First-principles data

With PBEsol, we obtain for Na3ReO4 (space group Imm2) (remark: without LO-TO splitting) a top optical phonon of 891 cm-1.
With PBEsol, we obtain for Ag2CdSiS4 (space group Pmn21) a mean electron mass of 0.18 m_e.
Calculations on Ga5BP4Sb2 (space group Pmm2) with r2SCAN+D3(BJ) (remark: doubtful: it includes the strain energy of another functional's geometry) yield an energy of formation of -0.20 eV/atom.
With PBEsol, we obtain for Hg4SrAs2 (space group R-3m) (-0.8% uniaxial strain along [11-20]) a density of states within about 0.2 eV of the Fermi level of 0.300 states/eV per atom and a uniaxial stress, positive in tension of -0.215 GPa.
Calculations on WTe3 (space group Cmcm) with rVV10 yield a bulk modulus of 44 GPa.
Calculations on Cr6IrRh (space group Pm-3) (+2% biaxial strain in the (001) plane) with SCAN yield a density of states within about 0.2 eV of the Fermi level of 1.433 states/eV per atom.
Calculations on Sc2Bi2Sb2Te9 (space group Cm) (at 2 GPa) with HSE06+D3(BJ) yield a calculated smallest direct gap of 1.017 eV.
Calculations on Pb4SrTe5 (space group R-3m) (+1.6% biaxial strain in the (0001) plane) with r2SCAN yield a strain normal to the (0001) plane of -1.612 %.
With r2SCAN, we obtain for Ag6Cu (space group C2/m) (+5.4% shear strain between [100] and [010]) an energy relative to the unstrained cell of 7.267 meV/atom and a shear stress of 2.622 GPa.
Calculations on Y2AuCu (space group Pmc21) with TM yield a density of states within about 0.2 eV of the Fermi level of 0.795 states/eV per atom.
Calculations on Mg2ZrTaN4 (space group Imma) (Imma order with 46% unlike pairs) with PBEsol yield a calculated band gap of 0.00 eV.
With HSE06, we obtain for Fe5Ni6Si (space group C2/m) (remark: doubtful: it includes the strain energy of another functional's geometry) an energy of formation of -0.25 eV/atom.
Calculations on Hf3SnSe7Te (space group P3m1) (+0.8% biaxial strain in the (0001) plane) with LAK (remark: doubtful: the average over energy may be far from the value at the Fermi level itself, and can even change the other way) yield a density of states within about 0.4 eV of the Fermi level of 0.143 states/eV per atom.
With r2SCAN, we obtain for Ba2HfBiO6 (space group P-1) (-2.4% biaxial strain in the (010) plane) a longest distance from O to its first shell of neighbours of 2.221 Å and a strain normal to the (010) plane of 2.103 %.
Calculations on chalcopyrite CuBSe2 (space group I-42d) with PBEsol yield a hole mass (harmonic mean over directions) of 0.338 m_e.
Calculations on C6H8N10O10 (space group P-1) (+1% biaxial strain in the (001) plane, other dimensions held) with rVV10 yield an energy relative to the unstrained cell of 0.389 meV/atom and a mean in-plane stress, positive in tension of 0.609 GPa.
With r2SCAN, we obtain for Ir5Au (space group P4/mmm) a density of states within about 0.2 eV of the Fermi level of 0.896 states/eV per atom, a shear modulus (Hill average) of 146.3 GPa, a Young's modulus (Hill average) of 379.7 GPa, an elastic constant C11 of 582.4 GPa, an elastic constant C12 of 175.2 GPa and an elastic constant C13 of 220.6 GPa.
With PBE0, we obtain for BaMgBiF (space group P4/nmm) a calculated band gap of 2.23 eV. When it is measured, the band gap is 0.9 eV (LaOAgS-type (1111) tetragonal, powder, diffuse reflectance).
With MS2, we obtain for a sheet of InSbGeTe4 (remark: doubtful) an ionization energy of 4.79 eV.
With PBEsol, we obtain for KBaTeF (space group P4/nmm) an energy of formation of -2.18 eV/atom.
Calculations on Sr3Ni (space group P6322) with r2SCAN+rVV10 (remark: doubtful: the average over energy may be far from the value at the Fermi level itself, and can even change the other way) yield a density of states within about 0.2 eV of the Fermi level of 0.543 states/eV per atom.
With rVV10, we obtain for C2N2O6Se2 (space group C2/c) a lowest optical phonon at the zone centre (negative if imaginary) of 36.15 cm⁻¹.
Calculations on Sc5Sb (space group Cmmm) with r2SCAN yield a volume of 23.5 Å³/atom.
Calculations on Fe2Pd3Ni3 (space group Pmmm) with r2SCAN+rVV10 yield a volume of 12.5 Å³/atom.
Calculations on TiMn2In (space group P4/mmm) with rSCAN (remark: doubtful) yield a density of states within about 0.2 eV of the Fermi level of 0.537 states/eV per atom, a mean Fermi velocity of 2.808 10⁵ m/s, a spin polarisation near the Fermi level of -4.30 % and a largest spin moment on one atom of 2.662 μB.
Calculations on Ag3Sn5 (space group Cm) with PET-MAD-S 1.6 (machine-learned potential) yield an energy of formation of 0.17 eV/atom.
Calculations on 1T-titanium ditelluride (space group P-3m1) (+0.5% uniaxial strain along [11-20]) with HSE06+D3(BJ) yield a density of states within about 0.2 eV of the Fermi level of 0.309 states/eV per atom, a mean Fermi velocity of 5.530 10⁵ m/s, an energy relative to the unstrained cell of 0.141 meV/atom and a uniaxial stress, positive in tension of 0.404 GPa.
Calculations on Pb2MgSn2Se5 (space group R-3m) with TPSS yield a density of states within about 0.2 eV of the Fermi level of 0.018 states/eV per atom.
With HSE06, we obtain for La4Pd3Rh (space group P-1) (+2% biaxial strain in the (001) plane, other dimensions held) a density of states within about 0.4 eV of the Fermi level of 0.583 states/eV per atom, an energy relative to the unstrained cell of 9.451 meV/atom and a mean in-plane stress, positive in tension of 2.829 GPa.
Calculations on MnCo2Pb (space group Fm-3m) with PBEsol+SOC yield a density of states within about 0.2 eV of the Fermi level of 0.365 states/eV per atom, a largest spin moment on one atom of 3.226 μB and a largest orbital moment on one atom, in size of 0.043 μB.
With r2SCAN+D3(BJ), we obtain for NbMo3Se7Te (space group P3m1) (-1% biaxial strain in the (0001) plane) a density of states within about 0.4 eV of the Fermi level of 0.274 states/eV per atom, an energy relative to the unstrained cell of 3.088 meV/atom and a mean in-plane stress, positive in tension of -2.179 GPa.
Calculations on Cd4SnSe5 (space group I4/mmm) with PBEsol yield a density of states within about 0.2 eV of the Fermi level of 0.175 states/eV per atom.